First-principles data

ZrTi2O6 in C2, -1.5% biaxial strain in the (100) plane
functional: CHGNet 0.3.0 (machine-learned potential)
volume: 21.4 Å³ per atom

Ga2ScN3 in P6_3mc, on the lattice of Ga2AlN3
functional: HSE06 hybrid DFT
theoretical lowest direct bandgap: 3.964 eV

GeTaVS6, sheet
functional: DFT-LDA
lattice parameter along the a axis: 5.892 Å
average nearest-neighbor distance ⟨d_NN⟩: 2.360 Å
thickness d from the bottommost to the topmost atom: 2.741 Å
d_min(Ge–first shell): 2.419 Å
maximum distance from Ge to its first-shell neighbors: 2.419 Å

ordered MoS1.5Te0.5 in P3m1, +1.5% uniaxial strain along [0001], other dimensions held
functional: PBE+D3(BJ)
elastic strain energy: 0.645 meV per atom
uniaxial stress (tension positive): 0.921 GPa

MnBi in P6_3/mmc, +1.2% biaxial strain in the (0001) plane
functional: DFT-LDA
net magnetic moment μ: 1.63 Bohr magnetons per atom
experimental value: unstrained MnBi (P63/mmc): saturation moment per atom = 1.98 μB (0 K)

NiAs-type TiS
functional: GGA-PBEsol
D(E) averaged from about 0.4 eV below to about 0.4 eV above E_F: 0.557 states/eV per atom

TiRu2Al in Fm-3m, on the lattice of TiNi2Al
functional: SevenNet-l3i5 (machine-learned potential)
Hill-averaged shear modulus G_H: 83.07 GPa
VRH Young's modulus: 230.9 GPa
C11: 478.3 GPa
C12: 284.9 GPa
C44: 75.08 GPa
Poisson's ratio from the Hill-averaged bulk and shear moduli: 0.390

CdIn2S4 in Fd-3m
functional: GGA-PBE
CBM effective mass: 0.11 m_e
experimental value: electron mass = 0.18 m_e

ordered InAs0.2Sb0.8 in R3m
functional: DFT-LDA
remark: doubtful
D(E) averaged from about 0.2 eV below to about 0.2 eV above E_F: 0.033 states/eV per atom

SiSb2 in Pa-3
functional: GGA-PBEsol
lowest optical-branch frequency at the BZ center (negative for an imaginary mode): 55.45 cm-1

GaVCGe in P3m1
functional: GGA-PBEsol
remark: doubtful
volume: 15.5 Å³ per atom

AgBiCl4, sheet
functional: PW91
VBM depth below vacuum: 6.48 eV

TaMoS3Se in P3m1
functional: r2SCAN+D3(BJ)
D(E) averaged from about 0.2 eV below to about 0.2 eV above E_F: 0.412 states/eV per atom

Na2V3Cl8 in R-3m
functional: GGA-PBE
remark: not the ground state
maximum local spin moment: 2.458 μ_B

ScTaO4 in Cmmm
functional: GGA-PBE
volume: 12.0 Å³ per atom

trigonal Se, -3% uniaxial strain along [1-100]
functional: PBE+D3(BJ)
elastic strain energy: 1.784 meV per atom
uniaxial stress (tension positive): -0.769 GPa

NaTi2CAs in P4mm, -1.2% uniaxial strain along [100]
functional: GGA-PBEsol
elastic strain energy: 0.909 meV per atom
uniaxial stress (tension positive): -1.265 GPa

CuCd4As3 in P-6m2, at 2 GPa
functional: revPBE
volume: 22.7 Å³ per atom

zinc-blende GaAs in F-43m
functional: GGA-PBEsol
Poisson's ratio from the Hill-averaged bulk and shear moduli: 0.243
theoretical Vickers hardness (H_v, empirical model): 6.529 GPa
longitudinal sound velocity v_l (polycrystalline): 4.902 km/s
transverse sound velocity v_t of the polycrystalline aggregate: 2.858 km/s
elastic Debye temperature θ_D: 333.4 K
experimental value: Poisson's ratio = 0.24, Knoop hardness = 7.5 GPa, longitudinal speed of sound = 5.15 km/s (acoustic velocity for backward Brillouin scattering), transverse speed of sound = 3.35 km/s (single crystal, 300 K, piezoelectrically active shear mode), Debye temperature = 344 K (cubic)

wurtzite SiGe in P63mc, -3.6% uniaxial strain along [0001], other dimensions held
functional: MACE-MPA-0 (machine-learned potential)
elastic strain energy: 15.81 meV per atom
uniaxial stress (tension positive): -6.549 GPa

Mg3N2O8 in P2_1/c
functional: GGA-PBE
mean N-site bond distance (CN = 4): 1.388 Å

ScFeO3 in P4mm
functional: r2SCAN meta-GGA
remark: not the ground state
maximum local spin moment: 3.721 μ_B
experimental value: ScFeO3 (R3c): ordered moment = 3.71 μB (for Fe, roughly, at 5 K)

NbAlCoNi in Pmmm
functional: GGA-PBEsol
volume: 12.8 Å³ per atom

CsBr in Pm-3m, on the lattice of CsI
functional: PBEsol+D3(BJ)
remark: doubtful
hole effective mass m_h* harmonically averaged over directions: 1.364 m_e

SnSSe, sheet
functional: HSE06@PBE
theoretical bandgap energy: 1.63 eV

SbFeO3 in R3c
functional: DFT-LDA
remark: not the ground state; doubtful: it includes the strain energy of another functional's geometry
ΔH_f: -1.35 eV atom⁻¹

ordered Zr0.5Hf0.5O2 in P4/mmm, on the lattice of ZrTiO4
functional: DFT-LDA
remark: doubtful
hole effective mass m_h* harmonically averaged over directions: 0.691 m_e

Ti3Ta3Al2C4 in P-3m1, +1.6% biaxial strain in the (11-20) plane
functional: GGA-PBEsol
D(E) averaged from about 0.4 eV below to about 0.4 eV above E_F: 0.302 states/eV per atom

Ru3IrO8 in P2/m
functional: MACE-MPA-0 (machine-learned potential)
ΔH_f: -1.12 eV atom⁻¹

SnZnSeTe in R3m
functional: DFT-LDA
remark: doubtful: it includes the strain energy of another functional's geometry
ΔH_f: -0.28 eV atom⁻¹

Ce2LaO3 in P-3m1
functional: GGA-PBE
remark: doubtful
D(E) averaged from about 0.2 eV below to about 0.2 eV above E_F: 1.211 states/eV per atom

TaVO5 in Pm, at 10 GPa
functional: GGA-PBE
maximum distance from V to its first-shell neighbors: 1.680 Å
relative volume change: -10.79 %